YCuW2O8 (P-1); HSE; atomic volume 13.0 Å^3/atom; vs measured: YCuW2O8 (P1): volume = 12.59 Å³/atom (diffraction)
Ir1 La1 Si1 (P2<sub>1</sub>3); r²SCAN; enthalpy of formation -1.10 eV atom⁻¹
Ag5 O6 Pb2 (C2/m); r²SCAN; highest magnetic moment on any atom 0.20 μ_B; spontaneous magnetization 0.05 T; absolute spin polarisation at the Fermi level 89 %; energy change from FM to the most stable non-FM ordering 34 meV per magnetic atom
As2 Cu1 Lu1 (P4/nmm); r²SCAN; enthalpy of formation -0.85 eV atom⁻¹
As1 Na1 Te2 (Cc); an optimally tuned hybrid with spin-orbit coupling; theoretical VBM–CBM gap 1.24 eV
B2 Pd3 Y1 (P6/mmm); r²SCAN (remark: the magnetic order is undecided); net spin moment 0.00 μB per atom
Ac1 O6 Ra2 Sb1 (I4/m); r²SCANh; atomic volume 17.2 Å^3/atom
Co1 Fe1 H2 O4 (Pm); r²SCAN+U; atomic volume 7.7 Å^3/atom